DFT results

At the PBE level, the (110) surface of rock-salt HfN (Fm-3m) (9.6 Å film) shows a density of states within about 0.2 eV of the Fermi level of 0.437 states/eV per atom.
At the LDA level, In<sub>3</sub>La (Pm-3m, no. 221) shows a density of states within about 0.2 eV of the Fermi level of 0.540 states/eV per atom and a mean Fermi velocity of 4.795 10⁵ m/s.
According to LDA, the (101) surface of FeCu4Al5 (P4/mmm) (8.6 Å film) (remark: doubtful) has a density of states within about 0.2 eV of the Fermi level of 0.430 states/eV per atom.
According to r²SCAN+SOC, a 2D slab of CuO<sub>2</sub>Sn (P4mm, no. 99) (thickness of 4 layers) (remark: doubtful) has a density of states within about 0.2 eV of the Fermi level of 0.275 states/eV per atom.
At the PBE level, the (001) facet of GeSiTi (C2/c, no. 15) (film thickness 10.8 Å) shows a density of states within about 0.2 eV of the Fermi level of 0.655 states/eV per atom.
According to PW91, a film with its surfaces parallel to the (10-10) planes of tungsten mononitride (WN) (thickness: approx. 8 Å) has a density of states within about 0.2 eV of the Fermi level of 0.514 states/eV per atom.
According to LDA, the (100) facet of zirconium cobalt hydride (ZrCoH<sub>3</sub>) (Cmcm, no. 63) (film thickness 3.5 Å) has a density of states within about 0.2 eV of the Fermi level of 0.463 states/eV per atom, a spin polarisation near the Fermi level of -24.76 % and a largest spin moment on one atom of 1.020 μB.
According to PBEsol, a film with its surfaces parallel to the (001) planes of thorium mononitride (ThN) (~13 Å thick, outermost Th replaced by La) has a density of states within about 0.2 eV of the Fermi level of 0.319 states/eV per atom.
According to PBEsol, the (11-20) surface of FeNiTe2 (P-3m1) (5.8 Å film) (remark: doubtful) has a density of states within about 0.2 eV of the Fermi level of 1.147 states/eV per atom.
According to LDA, the (110) facet of B2 MoW (film thickness 8.9 Å) has a density of states within about 0.2 eV of the Fermi level of 0.808 states/eV per atom.
According to vdW-DF-C09, the (11-20) facet of PtTe (R-3m, no. 166) (film thickness 4.0 Å) has a density of states within about 0.2 eV of the Fermi level of 0.701 states/eV per atom.
As measured, Co (cubic close-packed (fcc), nanocrystalline, Fm-3m) has an ordered moment of 1.8 μB (film, 21.6 nm, for Co, 300 K, SQUID magnetometry). According to PBEsol, fcc cobalt has a density of states within about 0.2 eV of the Fermi level of 1.142 states/eV per atom, a mean Fermi velocity of 3.742 10⁵ m/s, a spin polarisation near the Fermi level of -73.82 % and a largest spin moment on one atom of 1.612 μB.
At the LDA level, a 2D slab of CuI<sub>2</sub>O<sub>2</sub>Sr<sub>2</sub> (I4/mmm, no. 139) (1L nanosheet) (remark: doubtful) shows a density of states within about 0.2 eV of the Fermi level of 0.173 states/eV per atom.
At the PBE level, the (100) facet of ε-AuSn<sub>2</sub> (film thickness 3.5 Å) shows a density of states within about 0.2 eV of the Fermi level of 0.453 states/eV per atom.
According to PBE, a (001) film of LaC2 (about 13 Å thick, with Si for the outermost C) has a density of states within about 0.2 eV of the Fermi level of 0.391 states/eV per atom.
At the PBEsol level, TaV (Cmmm) shows a density of states within about 0.2 eV of the Fermi level of 1.717 states/eV per atom and a mean Fermi velocity of 3.915 10⁵ m/s.
At the r2SCAN level, the (001) facet of Al<sub>12</sub>Ta (Im-3, no. 204) (film thickness 3.8 Å) shows a density of states within about 0.2 eV of the Fermi level of 0.656 states/eV per atom.
At the LDA (VWN) level, the (100) surface of FeB-type TiSi (Pnma) (9.8 Å film) shows a density of states within about 0.2 eV of the Fermi level of 0.603 states/eV per atom.
At the PBEsol level, a film with its surfaces parallel to the (001) planes of Cu<sub>3</sub>Ni<sub>2</sub> (parent-cubic {110} orientation, thickness of about 12 Å, with replacement of the outermost copper by gold) (remark: doubtful) shows a density of states within about 0.2 eV of the Fermi level of 0.872 states/eV per atom.
According to r2SCAN, Hf3Ti2N5 (C2/m) has a density of states within about 0.2 eV of the Fermi level of 0.385 states/eV per atom.
At the PBE+D3(BJ) level, a 2D slab of BaTe<sub>6</sub>Zr (Amm2, no. 38) (1L nanosheet) shows a density of states within about 0.2 eV of the Fermi level of 0.400 states/eV per atom.
According to r2SCAN, the (110) facet of GeNiPdSi (Pmm2, no. 25) (film thickness 9.4 Å) has a density of states within about 0.2 eV of the Fermi level of 0.270 states/eV per atom.
According to PW91, the (100) surface of NbW (Cmmm) (8.0 Å film) has a density of states within about 0.2 eV of the Fermi level of 0.992 states/eV per atom.
According to WC, a film with its surfaces parallel to the (110) planes of iron (Fe) (~8 Å thick, outermost Fe replaced by Co) has a density of states within about 0.2 eV of the Fermi level of 1.023 states/eV per atom, a spin polarisation near the Fermi level of -63.08 % and a largest spin moment on one atom of 2.533 μB.